{"compound": "In2AlP3", "space_group": "P3m1", "method": "PBE+D3(BJ)", "calculated max. energy gap near EF [eV]": 1.041, "calculated ε(lowest unoccupied) − ε(highest occupied) [eV]": 1.041}
{"compound": "orthorhombic silicon diselenide", "system": "biaxially strained by +1% in the (100) plane", "experiment": "unstrained SiSe2 (phase not stated): band gap 2.4 eV", "method": "HSE", "calculated max. energy gap near EF [eV]": 2.464, "calculated ε(lowest unoccupied) − ε(highest occupied) [eV]": 2.464}
{"compound": "HfZrTi₂O₈", "space_group": "I4̄m2", "method": "HSE", "calculated max. energy gap near EF [eV]": 5.171, "calculated ε(lowest unoccupied) − ε(highest occupied) [eV]": 5.171}
{"compound": "Sc₂InAlO₆", "space_group": "R3", "system": "neutral hydrogen interstitial defect (Hᵢ), 40-site supercell", "method": "GGA-PBEsol", "calculated max. energy gap near EF [eV]": 3.365, "calculated ε(lowest unoccupied) − ε(highest occupied) [eV]": 0.000}
{"compound": "GeSiO₄", "space_group": "C222₁", "system": "bismuth substituting for germanium (BiGe), sublattice concentration 1/4", "method": "GGA-PBEsol", "calculated max. energy gap near EF [eV]": 3.170, "calculated ε(lowest unoccupied) − ε(highest occupied) [eV]": 0.376}
{"compound": "SrSi₂ (strontium disilicide)", "space_group": "Pnma", "experiment": "SrSi2 (P4132): band gap 0.04 eV (infrared optical conductivity)", "method": "HSE", "calculated max. energy gap near EF [eV]": 0.980, "calculated ε(lowest unoccupied) − ε(highest occupied) [eV]": 0.980}
{"compound": "Sc2SeTe2", "system": "sheet", "method": "GGA-PBE", "calculated max. energy gap near EF [eV]": 0.621, "calculated ε(lowest unoccupied) − ε(highest occupied) [eV]": 0.621}
{"compound": "KAuF4", "space_group": "I4/mcm", "system": "O substituting for F, 1 in 16", "method": "HSE06@PBE", "remark": "doubtful", "calculated max. energy gap near EF [eV]": 2.888}
{"compound": "ScSbO₄", "space_group": "I4̄", "method": "PBE0", "calculated max. energy gap near EF [eV]": 6.197, "calculated ε(lowest unoccupied) − ε(highest occupied) [eV]": 6.197}
{"compound": "GeSe₂ (germanium diselenide)", "space_group": "Fdd2", "system": "antimony substituting for germanium (SbGe) (site 1 of 2), x_Sb = 16.7%", "experiment": "undoped GeSe2 (amorphous, glass): optical gap 2.24 eV (approximate)", "method": "GGA-PBEsol", "calculated max. energy gap near EF [eV]": 0.665, "calculated ε(lowest unoccupied) − ε(highest occupied) [eV]": 0.176}
{"compound": "SnC (tin carbide)", "space_group": "P6₃mc", "system": "boron substituting for carbon (BC) (site 2 of 2), x_B = 6.25%", "method": "PBE+SOC", "calculated max. energy gap near EF [eV]": 0.630, "calculated ε(lowest unoccupied) − ε(highest occupied) [eV]": 0.000}
{"compound": "ZnHgS₂", "space_group": "Cm", "method": "HSE06@PBE", "calculated max. energy gap near EF [eV]": 1.537, "calculated ε(lowest unoccupied) − ε(highest occupied) [eV]": 1.537}
{"compound": "In₃GaSe₂S₂", "space_group": "P3m1", "system": "tin substituting for indium (SnIn) (next to 1 In and 3 S), sublattice concentration 1/12", "method": "HSE03", "calculated max. energy gap near EF [eV]": 0.523, "calculated ε(lowest unoccupied) − ε(highest occupied) [eV]": 0.000}
{"compound": "L-antimony(III) oxyfluoride", "space_group": "Pnma", "system": "neutral vacancy on the antimony sublattice (VSb), 24-site supercell", "method": "PBE+D3(BJ)", "calculated max. energy gap near EF [eV]": 1.129, "calculated ε(lowest unoccupied) − ε(highest occupied) [eV]": 0.470}
{"compound": "Sc₂InAlN₄", "space_group": "I4̄m2", "system": "gallium substituting for scandium (GaSc) (site 1 of 2), sublattice concentration 1/8", "method": "HSE", "calculated max. energy gap near EF [eV]": 2.723, "calculated ε(lowest unoccupied) − ε(highest occupied) [eV]": 2.723}
{"compound": "Ga₂InP₃", "space_group": "P3m1", "method": "r²SCAN", "calculated max. energy gap near EF [eV]": 1.411, "calculated ε(lowest unoccupied) − ε(highest occupied) [eV]": 1.411}
{"compound": "cubic perovskite cesium cadmium fluoride", "space_group": "Pm3̄m", "system": "aluminum substituting for cadmium (AlCd), x_Al = 14.3%", "method": "GGA-PBE", "calculated max. energy gap near EF [eV]": 3.323, "calculated ε(lowest unoccupied) − ε(highest occupied) [eV]": 0.000}
{"compound": "Zn2SeS", "space_group": "P-4m2", "method": "r²SCAN", "calculated max. energy gap near EF [eV]": 2.175, "calculated ε(lowest unoccupied) − ε(highest occupied) [eV]": 2.175}
{"compound": "Sb2Se2Te", "system": "I substituting for Te in a sheet, under +1.5% of biaxial strain in its plane, 1 in 7", "method": "HSEsol", "calculated max. energy gap near EF [eV]": 0.746, "calculated ε(lowest unoccupied) − ε(highest occupied) [eV]": 0.000, "total magnetic moment per cell [μB]": 1, "largest local spin magnetic moment μ_spin [μB]": 0.028}
{"compound": "SnTi2O6", "space_group": "C2", "method": "HSEsol", "calculated max. energy gap near EF [eV]": 5.305, "calculated ε(lowest unoccupied) − ε(highest occupied) [eV]": 5.305}
{"compound": "La₃LuO₆", "space_group": "Cm", "system": "neutral vacancy on the lanthanum sublattice (VLa) (site 3 of 3), 30-site supercell", "method": "HSE", "calculated max. energy gap near EF [eV]": 4.065, "calculated ε(lowest unoccupied) − ε(highest occupied) [eV]": 0.894, "total magnetic moment per cell [μB]": 3, "largest local spin magnetic moment μ_spin [μB]": 0.482}
{"compound": "WMo₂Se₆", "space_group": "Cm", "system": "arsenic substituting for selenium (AsSe) (site 4 of 6), sublattice concentration 1/18", "method": "GFN1-xTB (tight binding)", "calculated max. energy gap near EF [eV]": 0.714, "calculated ε(lowest unoccupied) − ε(highest occupied) [eV]": 0.000}
{"compound": "InAlO₃", "space_group": "P6₃/mmc", "method": "HSE06+D3(BJ)", "calculated max. energy gap near EF [eV]": 3.788, "calculated ε(lowest unoccupied) − ε(highest occupied) [eV]": 3.788}
{"compound": "CaSeO₄ (calcium selenate)", "space_group": "P6₂22", "method": "HSE06@PBE", "calculated max. energy gap near EF [eV]": 5.725, "calculated ε(lowest unoccupied) − ε(highest occupied) [eV]": 5.725}